DFT results

ZrSi₅N₈ [I4̄, No. 82] was studied in GFN1-xTB (tight binding), where its calculated largest energy gap near the Fermi level equals 1.845 eV and its calculated HOMO-LUMO gap equals 1.845 eV.
Within PBE+D3(BJ), a neutral vacancy on the Al sublattice (VAl) in LiAlS₂ [R3m, No. 160] (28-site supercell) is found to have a calculated largest energy gap near the Fermi level of 1.222 eV and a calculated HOMO-LUMO gap of 0.572 eV.
Within HSE06, zinc-blende CdSe [F4̄3m, No. 216] is found to have a calculated largest energy gap near the Fermi level of 1.562 eV and a calculated HOMO-LUMO gap of 1.562 eV. As measured, CdSe (F-43m) has a band gap of 1.7 eV (zincblende, 300 K).
Sb2FeGaO6 [R3] was studied in HSEsol, where its calculated largest energy gap near the Fermi level equals 2.854 eV, its calculated HOMO-LUMO gap equals 2.854 eV and its largest local spin magnetic moment μ_spin equals 4.181 Bohr magnetons.
Within GFN1-xTB (tight binding), a neutral vacancy on the Se sublattice (VSe) (site 6 of 6) in W₃MoS₂Se₆ [P3m1, No. 156] (36-site supercell) is found to have a calculated largest energy gap near the Fermi level of 0.505 eV and a calculated HOMO-LUMO gap of 0.505 eV.
Within PBE, F replacing O (FO) in NaCuO₂ [C2/m, No. 12] (25% F substitution) is found to have a calculated largest energy gap near the Fermi level of 1.825 eV.
Al₂Se₃ [Cc, No. 9] was studied in HSE06@PBE, where its calculated largest energy gap near the Fermi level equals 2.846 eV and its calculated HOMO-LUMO gap equals 2.846 eV. In the lab, it shows a band gap of 3.1 eV.
Within r2SCAN, a neutral S-on-Se antisite (SSe) in Pb₂SSe [R3̄m, No. 166] (28-site supercell) is found to have a calculated largest energy gap near the Fermi level of 0.768 eV and a calculated HOMO-LUMO gap of 0.768 eV. Measurements on undoped PbS0.5Se0.5 (alloy, Fm-3m) find a band gap of 0.33 eV (300 K).
N replacing O (NO) (site 3 of 3) in Mg₂Zn₃O₅ [Imm2, No. 44] (20% N substitution) was studied in r2SCAN (remark: doubtful), where its calculated largest energy gap near the Fermi level equals 0.714 eV. Measurements on Zn0.6Mg0.4O (alloy, wurtzite, P63mc) find an optical gap of 4.35 eV (film, 298 K, approximate, excitonic absorption edge, barrier layers, optical transmittance).
Within GFN1-xTB (tight binding), Ge₃Si₇ [R3m, No. 160] is found to have a calculated largest energy gap near the Fermi level of 0.413 eV and a calculated HOMO-LUMO gap of 0.413 eV. As measured, Si0.7Ge0.3 (alloy, amorphous) has an optical gap of 1.5 eV (film, hydrogenated (a-SiGe:H), Tauc plot).
A neutral Ge vacancy in Zn3GeO4 [R3m] (32-atom cell) was studied in HSE06@PBE, where its calculated largest energy gap near the Fermi level equals 1.133 eV and its calculated HOMO-LUMO gap equals 1.133 eV.
S replacing N (SN) (next to 4 Si) in GeSi₅N₈ [R3̄m, No. 166] (1-in-16 replacement) was studied in GFN1-xTB (tight binding), where its calculated largest energy gap near the Fermi level equals 0.630 eV and its calculated HOMO-LUMO gap equals 0.000 eV.